First-principles data

Crystal; Symmetry; observed; Theory; Modulus of rigidity [GPa]; E-modulus [GPa]
LiMg7AlV6O15; #1; -; r²SCAN+U; 117; 286
V4W5S; #63; -; GGA-PBEsol; 126; 325
B2 SnTe; -; SnTe (Fm-3m): shear modulus = 20.8 GPa (isotropic average of measured elastic constants), Young's modulus = 51.2 GPa (ultrasonic pulse echo); r²SCAN+rVV10; 7; 19
Ni7Cu6AlGe2; #47; -; r²SCAN; 80; 209
Ca3Ag8BeV16O48; #1; -; GGA-PBEsol; 20; 53
CuV2O6; #2; -; r²SCAN+U; 30; 74
PtTi5O12; #113; -; r²SCAN+U; 109; 284
CaGd2MgAlSi3O11N; F222; -; r²SCAN; 98; 245
MgCu2-type ScNi2; -; -; r²SCAN; 68; 178
ScTiSb; #62; -; r²SCAN+rVV10; 54; 136
CsBO2; #62; -; r²SCAN+rVV10; 13; 36
NbCoCuIn; #216; -; r²SCAN; 55; 146
Na2Ir2O7; I41md; -; r²SCAN; 69; 179
Sc3Hf4N8; #166; -; r²SCAN+rVV10; 119; 303
Ti11OsO24; #21; -; r²SCAN+U; 62; 169
WRe2Ga3Si3; #59; -; r²SCAN; 152; 369
Rb2B10O14(OH)4·H2O; P-1; -; r²SCAN; 16; 42
ZrIr2Pt; #123; -; r²SCAN; 164; 411
ZrIrAl5; P4/mmm; -; r²SCAN; 79; 196
CdSb2; #98; -; r²SCAN+rVV10; 16; 42
Rb7Ce4GdS12; P2/m; -; r²SCAN+rVV10; 22; 56
La3ErO6; #148; -; r²SCAN; 46; 124
RbLi2Sc3O6; #164; -; r²SCAN+rVV10; 70; 174
Hf2AuC; #63; -; r²SCAN; 66; 175